Calculated properties

crystal  space group  system  theory  average volume per atom [Å³/atom]  observed
RhNiAuZn  F-43m  -  DFT-PBEsol  13.5  -
4H-CSi  -  +1.5% (0001) biaxial strain  DFT (r2SCAN)  10.7  unstrained CSi (R3m): volume = 10.35 Å³/atom (diffraction)
PbSi3C2Ge2  Cmm2  -  DFT-PBE  17.4  -
Al5InN6  C2/m  -  DFT-PBEsol  9.1  -
Ga4N3P  P-43m  +2% (111) biaxial strain  PET-OMAD-S (machine-learned potential)  13.7  -
As2NiV  Pmn21  [100] axis strained uniaxially by -1.6%  CHGNet 0.3.0 (machine-learned potential)  15.0  -
cubic La2O3  Ia-3  +0.8% (111) biaxial strain  r2SCAN+D3(BJ)  18.4  unstrained La2O3 (Ia-3): volume = 18.62 Å³/atom (diffraction)
Hf2GaAl  Cmmm  +2% biaxial strain in the (010) plane  DFT-PBE  19.0  -
SSeZr  P-3m1  -  r2SCAN+D3(BJ)  24.1  -
F3LiTa  R-3  -  DFT-PBEsol  10.6  -
Co4Sn8Tm  I4/mmm  -  DFT-PBE  19.8  -
F6HfK2  C2/c  -1% (001) biaxial strain  PET-OMAD-S (machine-learned potential)  14.0  -
C2NbTa  C2/c  -  DFT-PBEsol  11.0  -
LaPt5  P6/mmm  -  DFT (r2SCAN)  18.7  volume = 18.42 Å³/atom (diffraction)
ZrWSn2Se4S4  C2/m  -  revPBE  27.4  -
HgVF6  P42/mcm  -  PBE+U  13.3  -
NbW  R-3m  -  DFT-PBE  17.5  -
BiLi2NbO6  P4/m  pressurized to 16 GPa  DFT-PBEsol  10.9  -
CoFeNi2  Pmmm  -1% (001) biaxial strain  SevenNet-l3i5 (machine-learned potential)  10.9  -
body-centered cubic Pd  -  -  DFT (r2SCAN)  15.1  Pd (Fm-3m): volume = 14.75 Å³/atom (diffraction)
perovskite AlNTi3  -  +1.5% (001) biaxial strain  DFT (r2SCAN)  14.1  -
HfNb2O8Zr  C2/m  -  DFT-PBE  12.5  -
violarite (FeNi2S4)  -  -0.75% (111) biaxial strain  CHGNet 0.3.0 (machine-learned potential)  14.7  unstrained FeNi2S4 (Fd-3m): volume = 15.14 Å³/atom (diffraction)
CuPt-ordered AsGa2P  -  +2% (0001) biaxial strain  SCAN  22.3  -